Calculated properties

With PBE+U, we obtain for Gd<sub>6</sub>Os<sub>7</sub>Al<sub>16</sub> in Fm-3m a volume of 17.7 Å³ per atom. With GGA-PBE, we obtain for TiNbCu<sub>2</sub> in Pmm2 (pressurized to 8 GPa) a volume of 14.1 Å³ per atom. With PET-OMat-S (machine-learned potential), we obtain for MnCrF<sub>4</sub> in Cmmm a volume of 13.6 Å³ per atom. Calculations on Pb<sub>3</sub>SnSe<sub>4</sub> in P4/mmm (uniaxial [110] strain of +2.4%) with PET-OMat-S (machine-learned potential) yield a volume of 30.1 Å³ per atom. Calculations on Ti<sub>2</sub>CrN<sub>3</sub> in P-3m1 with MACE-MPA-0 (machine-learned potential) yield a volume of 9.1 Å³ per atom. With CHGNet 0.3.0 (machine-learned potential), we obtain for HfCrCN in R3m (at 5 GPa) a volume of 10.0 Å³ per atom. Calculations on RbCuO in I4/mmm (started as I4/m) with GGA-PBEsol yield a volume of 21.4 Å³ per atom. Measurements on it find a volume of 22.04 Å³/atom (diffraction). Calculations on W6ZnSiSe6 in P-6 with GGA-PBE yield a volume of 19.6 Å³ per atom. Calculations on Sr<sub>2</sub>TiSnO<sub>6</sub> in P4/mmm with GGA-PBEsol yield a volume of 12.6 Å³ per atom. Calculations on PbZnH<sub>4</sub> in P4/mmm with AM05 (remark: doubtful: it relaxed to a cell whose proportions differ from the given one's by over 8%) yield a volume of 10.5 Å³ per atom. Calculations on Nb<sub>6</sub>PbGe in P-6m2 with SevenNet-0 (machine-learned potential) yield a volume of 18.5 Å³ per atom. With MACE-MPA-0 (machine-learned potential), we obtain for CuZn<sub>2</sub>O<sub>3</sub> in I-4m2 a volume of 12.3 Å³ per atom. With PET-OMat-S (machine-learned potential), we obtain for LiLaCdP<sub>2</sub> in Pmmm a volume of 20.2 Å³ per atom. Calculations on tantalum digermanide in I4/mmm with r²SCAN yield a volume of 16.2 Å³ per atom. Experiment gives TaGe2 (P6222) a volume of 15.79 Å³/atom (diffraction). Calculations on perovskite-type Sc<sub>3</sub>BIn with PET-MAD-S 1.6 (machine-learned potential) yield a volume of 20.6 Å³ per atom. When it is measured, the volume is 18.96 Å³/atom (diffraction). With MACE-MPA-0 (machine-learned potential), we obtain for Ba<sub>2</sub>SiMnS<sub>6</sub> in P-3m1 a volume of 22.6 Å³ per atom. Calculations on CaSnCl4 in P4/nmm (at 2 GPa) with rev-vdW-DF2 yield a volume of 23.7 Å³ per atom. Calculations on ScInAlN<sub>3</sub> in P3m1 (P3m1-ordered, unlike-pair fraction 17%) with GGA-PBEsol yield a volume of 10.7 Å³ per atom. Calculations on RbKTe<sub>3</sub> in Cmc2<sub>1</sub> with MACE-MPA-0 (machine-learned potential) yield a volume of 42.7 Å³ per atom. With GGA-PBE, we obtain for W<sub>3</sub>Mo<sub>2</sub>CrN<sub>6</sub> in C2/m a volume of 10.0 Å³ per atom. Calculations on hafnium(IV) carbide in P6<sub>3</sub>mc with MS2 yield a volume of 14.3 Å³ per atom. With CHGNet 0.3.0 (machine-learned potential), we obtain for In<sub>2</sub>AlN<sub>3</sub> in Immm a volume of 11.6 Å³ per atom. With GGA-PBEsol, we obtain for Zr<sub>4</sub>CSb<sub>4</sub> in I4/mmm a volume of 29.9 Å³ per atom. Calculations on Sb2S3 in R-3m with PBEsol+D3(BJ) yield a volume of 22.2 Å³ per atom. Measurements on Sb2S3 (Pnma) find a volume of 24.25 Å³/atom (173 K, diffraction). Calculations on elemental ruthenium in Fm-3m with GGA-PBE yield a volume of 13.8 Å³ per atom. In experiments on Ru (P63/mmc), the volume is 13.55 Å³/atom (diffraction). With rVV10, we obtain for SnMoS2Se2 in P3m1 (-0.75% biaxial strain in the (0001) plane) a volume of 22.1 Å³ per atom. With MEAM (force field), we obtain for MnFeCo6 in P4/mmm a volume of 11.2 Å³ per atom. With SevenNet-l3i5 (machine-learned potential), we obtain for SrTiO3 in R3m a volume of 12.4 Å³ per atom. Experimentally, SrTiO3 (Pm-3m) has a volume of 11.85 Å³/atom (diffraction). With MACE-MPA-0 (machine-learned potential), we obtain for CsRbSnBr2Cl4 in I-4m2 a volume of 34.8 Å³ per atom. With MACE-MPA-0 (machine-learned potential), we obtain for ordered Cs<sub>0.5</sub>Rb<sub>0.5</sub>Cl<sub>4</sub> in Pc (+1.5% (100) biaxial strain) a volume of 35.1 Å³ per atom. Calculations on 4H-carborundum (+1.2% (0001) biaxial strain) with GFN1-xTB (tight binding) yield a volume of 11.5 Å³ per atom. As measured, unstrained SiC (R3m) has a volume of 10.33 Å³/atom (diffraction). With AM05, we obtain for nickeline (nickel monoarsenide) in P6<sub>3</sub>/mmc (pressurized to 10 GPa) a volume of 13.0 Å³ per atom. Measurements on NiAs (P63/mmc) at ambient pressure find a volume of 14.07 Å³/atom (diffraction).